We ran r²SCAN+rVV10 on a 2D sheet of rhombohedral ZrNCl (R3̄m, rhombohedral) (1 layer) and found that its formation energy is -2.19 eV per atom.

When a (010)-oriented surface of orthorhombic Ni₂GaBi (Pmc2₁, orthorhombic) (18.0 Å film) is calculated with SevenNet-l3i5 (machine-learned potential), the surface energy is 0.58 J/m².

When a (112̄0)-oriented surface of hexagonal ordered Hf₀.₅Zr₀.₅C (P6̄m2, hexagonal) (10.0 Å film) is calculated with PW91, the computed band gap is 0.00 eV.

When a (101̄0)-oriented surface of AlN (8.1 Å film) is calculated with BLYP (remark: doubtful: it includes the strain energy of another functional's geometry), the surface energy is 2.19 J/m².

When the neutral titanium vacancy (VTi) in rhombohedral NaTiO₂ (R3m, rhombohedral) (28-atom cell) is calculated with DFT-PBEsol (remark: doubtful: the average over energy may be far from the value at the Fermi level itself, and can even change the other way), the density of states within about 0.4 eV of the Fermi level is 0.344 states/eV per atom.

When a (110)-oriented surface of cubic PbGe (F4̄3m, cubic) (4.6 Å film) is calculated with DFT-PBE, the computed band gap is 0.32 eV.

When antimony incorporated on the phosphorus sublattice (SbP) in chalcopyrite NaPN₂ (I4̄2d, tetragonal) (1 in 8) is calculated with DFT-PBEsol, the substitution energy is 4.18 eV.

We ran PET-OMat-S (machine-learned potential) on HfMoN2 (P-6m2) and found that its formation energy is -0.96 eV per atom.

When the neutral barium vacancy (VBa) in tetragonal ordered BaZr₀.₅Hf₀.₅O₃ (P4/mmm, tetragonal) (30-atom cell, from the pure elements) is calculated with DFT-PBE, the formation energy is 8.14 eV.

We ran PBE0 on bismuth incorporated on the tin sublattice (BiSn) in trigonal SnSi₂CGe₂ (P3m1, trigonal) (1 in 4) and found that its computed gap between filled and empty levels is 0.000 eV.

When Sb substituting for Ge (site 1 of 3) in Ge3Si3N8 (Cc) (1 in 6) is calculated with DFT (LDA), the net spin moment of the cell is 0.945 μB and the largest spin moment on one atom is 0.412 μB.

We ran PBE+D3(BJ) on the (001) surface of SrCaGe (Pnma) (18.4 Å film) and found that its electron affinity is 2.37 eV.

We ran DFT-PBEsol on Tl (P63/mmc) and found that its volume is 28.2 Å³ per atom. When it is measured, the volume is 28.04 Å³/atom (5 K, diffraction).

When monoclinic Pt₃Pd₂ (C2/m, monoclinic) is calculated with PET-OMAD-S (machine-learned potential), the shear modulus (Hill average) is 50.94 GPa and the Young's modulus (Hill average) is 142.8 GPa.

When a 2D sheet of orthorhombic BN (Fmm2, orthorhombic) (5 layers) is calculated with DFT (LDA), the hole mass (harmonic mean over directions) is 0.902 m_e.

We ran DFT-PBEsol on gallium incorporated on the aluminum sublattice (GaAl) in orthorhombic ZnAl₂ (Immm, orthorhombic) (1 in 18) and found that its density of states within about 0.4 eV of the Fermi level is 0.346 states/eV per atom.

When neutral tellurium on the hafnium site (TeHf) in a sheet of HfTe₂ (36-atom cell) is calculated with DFT-HSE06, the computed gap between filled and empty levels is 0.000 eV.

We ran DFT (LDA) on a (110)-oriented surface of bcc Ta (11.7 Å film) and found that its density of states within about 0.2 eV of the Fermi level is 1.379 states/eV per atom.

When Bi substituting for Sn in GeSiCSn (R3m) (1 in 7) is calculated with DFT-PBEsol, the lattice constant a is 3.757 Å, the lattice constant c is 18.38 Å, the mean distance from the doped site to its 3 nearest neighbours is 2.464 Å and the change in volume per atom is 1.895 %.

When the neutral oxygen vacancy (VO) (3-fold site) in monoclinic Sr₂HfSnO₆ (C2/m, monoclinic) (30-atom cell) is calculated with DFT-r2SCAN, the largest shift of a host atom is 0.404 Å.

We ran DFT-r2SCAN on the (100) surface of ramsdellite MnO2 (Pnma) (13.6 Å film) (remark: not the ground state; doubtful: it includes the strain energy of another functional's geometry) and found that its surface energy is 1.30 J/m².

We ran DFT-PBE on chlorine incorporated on the sulfur sublattice (ClS) (6-fold site) in a sheet of GeBi₂S₂Te₂ (1 in 8) (remark: doubtful: it includes the strain energy of another functional's geometry) and found that its substitution energy is -0.07 eV.

When a (001)-oriented surface of B1 GaN (6.3 Å film) is calculated with DFT-PBE, the work function is 4.65 eV. In the lab, GaN (P63mc) shows a work function of 4.1 eV.

We ran PBE+D3 on a (112̄0)-oriented surface of trigonal Ga₂AlP₃ (P3m1, trigonal) (5.7 Å film) and found that its ionization potential is 5.51 eV.